| crystal | symmetry | case | theory | remark | result | experiment |
|---|---|---|---|---|---|---|
| ζ′-SnAu5 | - | - | PBEsol | - | (ρλ)_c 15.41 10⁻¹⁶ Ω m² | - |
| NiB | Cmcm | -2.4% biaxial strain in the (100) plane | PBEsol | - | λ 0.191; electron mean free path at room temperature 13.55 nm | - |
| maldonite (BiAu2) | - | at 6 GPa | PET-OMAD-S (machine-learned potential) | - | longitudinal sound speed in the polycrystalline material 3.440 km s⁻¹; shear sound speed (polycrystalline) 1.409 km s⁻¹; Debye temperature derived from elastic moduli 175.2 K | BiAu2 (cubic Laves phase, Fd-3m) at ambient pressure: Debye temperature = 153 K (single crystal, calorimetric, low-temperature heat capacity) |
| zinc-blende BP | F-43m, no. 216 | uniaxial strain ε = +0.75% along [111] | PBE | - | calculated direct band gap 3.301 eV | BP (F-43m): smallest direct gap = 4.25 eV (film, photo- and electroreflectance) |
| CsAu3S2 | P-3m1 | - | PBEsol | - | ΔE_f -0.46 eV/atom | - |
| rutile RhO2 | - | - | PBEsol | - | density of states within about 0.2 eV of the Fermi energy 0.594 states/eV per atom; direction-averaged Drude plasma frequency 3.742 eV; Drude plasma frequency for light polarized in the basal plane 3.900 eV; Drude ħω_p (c-axis component) 3.403 eV; ρ × λ (directional average) 11.05 10⁻¹⁶ Ω m²; ab-plane ρ × λ 10.69 10⁻¹⁶ Ω m² | - |
| NiCu | P4/mmm | on the lattice of IrCu | MACE-MPA-0 (machine-learned potential) | without LO-TO splitting | maximum zone-center phonon frequency (no LO-TO splitting) 177 cm^-1 | - |
| GaLiS2 | I-42d, no. 122 | - | PBEsol | - | electron effective mass m* 0.33 mₑ | - |
| beta-Li3N | P63/mmc | - | PBEsol | - | calculated direct band gap 2.142 eV | - |
| L12 AuAg3 | Pm-3m, no. 221 | - | PBEsol | without LO-TO splitting | maximum zone-center phonon frequency (no LO-TO splitting) 173 cm^-1 | - |
| Ti2MoAl5 | P4/mmm | - | PBEsol | - | wavenumber of the lowest-lying optical phonon at the Brillouin zone centre (negative if imaginary) 140.3 cm^-1; ρ_ph(300 K) in the ab plane 35.79 uOhm cm; c-axis electron-phonon resistivity at room temperature 72.51 uOhm cm; electron mean free path at room temperature 4.496 nm | - |
| GaAuLa | P63/mmc, no. 194 | - | vdW-DF-C09 | - | density of states within about 0.2 eV of the Fermi energy 0.726 states/eV per atom | - |
| tetragonal PtS | - | - | PET-OMAD-S (machine-learned potential) | - | volume per atom 18.3 Å3/atom | volume = 18.36 Å³/atom (diffraction) |
| Be | P63/mmc, no. 194 | - | PBEsol | - | cell parameter a 2.255 Å; unit-cell parameter c 3.568 Å; theoretical density 1.905 g/cm3; mean NN distance 2.208 Å; minimum first-shell distance around Be 2.208 Å; maximum first-shell bond length around beryllium 2.255 Å | a = 2.286, c = 3.585 Å (A3 (hexagonal close-packed), 298 K), density = 1850 kg/m³, or 1.85 g/cm³ (at STP) |
| HfSiC2 | P-4m2, no. 115 | - | PBEsol | - | ΔE_f 0.03 eV/atom | - |
| HgCdS2 | P3m1, no. 156 | - | GW (G0W0@PBE) | - | calculated E_g 0.72 eV | - |
| Cu2TaTi | P-6m2, no. 187 | - | PBEsol | - | density of states within about 0.2 eV of the Fermi energy 0.995 states/eV per atom; direction-averaged Drude plasma frequency 4.533 eV; Drude plasma frequency for light polarized in the basal plane 4.388 eV; Drude ħω_p (c-axis component) 4.810 eV; ρ × λ (directional average) 9.641 10⁻¹⁶ Ω m²; ab-plane ρ × λ 10.00 10⁻¹⁶ Ω m² | - |
| AlB2-type TaB2 | - | -3.6% strain along [11-20], no Poisson relaxation | PET-MAD-S 1.6 (machine-learned potential) | - | ΔE vs. the undeformed cell 20.41 meV atom⁻¹; uniaxial tensile stress (negative in compression) -20.66 GPa | - |
| TiZrC2 | P4/mmm, no. 123 | - | PBEsol | - | volume per atom 11.4 Å3/atom | - |
| cubic BAs | - | +2.25% biaxial (001) strain at constant perpendicular cell length | PET-OMAD-S (machine-learned potential) | - | ΔE vs. the undeformed cell 13.17 meV atom⁻¹; mean in-plane normal stress in the tension-positive convention 6.562 GPa | - |
| L12 Ga3Sc | Pm-3m, no. 221 | - | PET-OMAD-S (machine-learned potential) | without LO-TO splitting | maximum zone-center phonon frequency (no LO-TO splitting) 246 cm^-1 | - |
| Ir2AgNi | P4/mmm, no. 123 | with the lattice vectors of NiAgCu2 | PBEsol | - | net magnetic moment μ 0.00 μ_B/atom | - |
| ScGe | Cmcm, no. 63 | - | PBE | - | volume per atom 19.5 Å3/atom | - |
| hexagonal close-packed Ag | - | uniaxial strain ε = +2% along [1-100] | SCC-DFTB (tight binding) | - | density of states within about 0.2 eV of the Fermi energy 0.354 states/eV per atom; Fermi-surface average of v_F 11.10 10⁵ m/s; ΔE vs. the undeformed cell 1.342 meV atom⁻¹; uniaxial tensile stress (negative in compression) 0.977 GPa | - |
| CdS | P63mc | - | BLYP | - | electron effective mass m* 0.12 mₑ | CdS (phase not stated): electron mass = 0.21 m_e (averaged effective mass) |
| hcp Zn | - | - | r²SCAN | - | room-temperature resistivity 5.6 uOhm cm | resistivity = 6.1 μΩ cm (hcp, 293 K) |
| Nb3Sb | Pm-3n, no. 223 | - | MACE-MPA-0 (machine-learned potential) | - | volume per atom 18.8 Å3/atom | volume = 18.24 Å³/atom (diffraction) |
| Mg2BaSb2 | C2/m, no. 12 | - | PET-OMAD-S (machine-learned potential) | - | bulk modulus B_0 37 GPa | - |
| YP | Fm-3m, no. 225 | - | PBEsol | without LO-TO splitting | maximum zone-center phonon frequency (no LO-TO splitting) 257 cm^-1 | - |
| silver subfluoride (Ag2F) | P-3m1 | +2% uniaxial strain along [1-100], other dimensions held | PBEsol | - | wavenumber of the lowest-lying optical phonon at the Brillouin zone centre (negative if imaginary) 79.34 cm^-1; λ 0.307; electron mean free path at room temperature 14.46 nm | - |
| CdPbSe2 | P-4m2 | - | LDA | without LO-TO splitting | maximum zone-center phonon frequency (no LO-TO splitting) 170 cm^-1 | - |
| MgCa2C3N6 | C2/m, no. 12 | - | PET-OMAD-S (machine-learned potential) | - | bulk modulus B_0 79 GPa | - |